Simulation summary

With HSE, we obtain for the Sr₃GaN₃ (101̄1) surface (P6₃/m, hexagonal) (Sr-terminated, with N beneath, from the bulk band edges) an electron affinity of 1.26 eV.
With r²SCAN, we obtain for the Cu₂Ga₂Se₃S (001) surface (C2, monoclinic) (Cu-terminated, with Se beneath, from the bulk band edges) an electron affinity of 4.28 eV.
With HSE, we obtain for the Ga₂GeSe (101) surface (I4̄2d, tetragonal) (terminated by a half layer of Ga, with Se beneath, from the bulk band edges) an electron affinity of 4.01 eV.
Calculations on the (110) surface of TmN (Fm-3m) (ending in half a plane of TmN over TmN, from the bulk band edges) with r²SCAN (remark: 4f levels left out) yield an electron affinity of 3.04 eV.
Calculations on the ZnAlAsS (112̄0) surface (R3m, rhombohedral) (ZnAlAsS-terminated, with ZnAlAsS beneath, from the bulk band edges) with r²SCAN yield an electron affinity of 3.80 eV.
With r2SCAN+rVV10, we obtain for the (130) surface of Sr3P4 (Fdd2) (ending in P over 3 P, from the bulk band edges) an electron affinity of 2.80 eV.
With HSE, we obtain for the CuAlSeS (110) surface (I2₁2₁2₁, orthorhombic) (CuAlS₂-terminated, with CuAlSe₂ beneath, from the bulk band edges) an electron affinity of 3.54 eV.
With HSE, we obtain for the stannous sulfate (001) surface (Pnma, orthorhombic) (O-terminated, with O and S beneath, from the bulk band edges) an electron affinity of 2.89 eV.
Calculations on the Mn₅O₈ (110) surface (C2/m, monoclinic) (O-terminated, with O and Mn beneath, from the bulk band edges) with r2SCAN+U yield an electron affinity of 4.92 eV.
With HSE, we obtain for the La₃MnAlS₇ (112̄0) surface (P6₃, hexagonal) (La-terminated, with LaS₂ beneath, from the bulk band edges) an electron affinity of 1.66 eV.
Calculations on the YCuSe₂ (001) surface (C2/m, monoclinic) (Se-terminated, with Y beneath, from the bulk band edges) with HSE yield an electron affinity of 3.11 eV.
Calculations on the (011) surface of Ag2GeO3 (P212121) (ending in Ag over half a plane of Ag and O, from the bulk band edges) with r²SCAN yield an electron affinity of 4.40 eV.
Calculations on the (10-110) surface of MgTiN2 (R-3m) (ending in N over MgTi, from the bulk band edges) with r²SCAN yield an electron affinity of 3.70 eV.
Calculations on the scheelite-type scandium vanadate (101) surface (ScO-terminated, with O beneath, from the bulk band edges) with r²SCAN yield an electron affinity of 4.01 eV.
Calculations on the LaSiP₃ (001) surface (P2₁/c, monoclinic) (P-terminated, with Si beneath, from the bulk band edges) with r²SCAN yield an electron affinity of 4.06 eV.
With HSE, we obtain for the monazite-type yttrium phosphate (001) surface (O-terminated, with 2 O beneath, from the bulk band edges) an electron affinity of 1.44 eV.
Calculations on the (010) surface of Cs3NaPb4 (Cmcm) (ending in Cs over 2 Pb, from the bulk band edges) with r²SCAN yield an electron affinity of 1.53 eV.
With r²SCAN, we obtain for the zinc selenide (110) surface (ZnSe-terminated, with ZnSe beneath, from the bulk band edges) an electron affinity of 4.06 eV. Measurements on it find an electron affinity of 4.12 eV ((110) face, photoemission ionisation energy minus band gap).
With r²SCAN, we obtain for the Bi₄O₇ (100) surface (P1̄, triclinic) (terminated by a half layer of Bi₂O₂, with 3 O beneath, from the bulk band edges) an electron affinity of 4.72 eV.
Calculations on the (001) surface of K2PdS2 (Immm) (ending in K over PdS2, from the bulk band edges) with r²SCAN yield an electron affinity of 1.15 eV.
With r2SCAN+U, we obtain for the Cu₂Mn₃O₈ (311̄) surface (C2/m, monoclinic) (O-terminated, with MnO₂ beneath, from the bulk band edges) an electron affinity of 5.82 eV.
With HSE, we obtain for the ErZnAsO (001) surface (P4/nmm, tetragonal) (terminated by a half layer of Zn, with As beneath, from the bulk band edges) (remark: 4f levels left out) an electron affinity of 3.15 eV.
Calculations on the CaGe₄O₉ (100) surface (C2, monoclinic) (O-terminated, with Ge (out of GeO), O (out of GeO) and O beneath, from the bulk band edges) with HSE yield an electron affinity of 4.14 eV.
Calculations on the cubic double perovskite strontium magnesium tungstate (110) surface (terminated by 2 O, with Sr₂MgWO₂ beneath, from the bulk band edges) with r²SCAN yield an electron affinity of 3.05 eV.